DFT results

## B₂GdIr₂ [Fddd, no. 70]
r²SCAN results
volume: 15 Å3/atom
measured: volume 14.56 Å³/atom (diffraction)

## B₂FeO₆Tl [R3̄, no. 148]
r2SCAN+U results
shear modulus of elasticity: 69 GPa
Young's modulus of elasticity: 182 GPa

## PtS [R-3m], (0001) surface
BEEF-vdW, on RPBE's structures results
energy of adsorption Ead of oxygen at the BEEF-vdW level: 1.14 eV
E_ads of OOH (BEEF-vdW): 4.17 eV
oxygen adsorption energy minus OOH adsorption energy calculated with the BEEF-vdW functional: -3.02 eV

## Ba₂Mg₁₇ [R3̄m, no. 166], interstitial H atom
r²SCAN results
binding energy of a single interstitial H atom: 0.32 eV
partial atomic volume of a single added H atom: -0.6 Å3
change in total magnetic moment of the cell on adding one H atom: 0.00 μ_B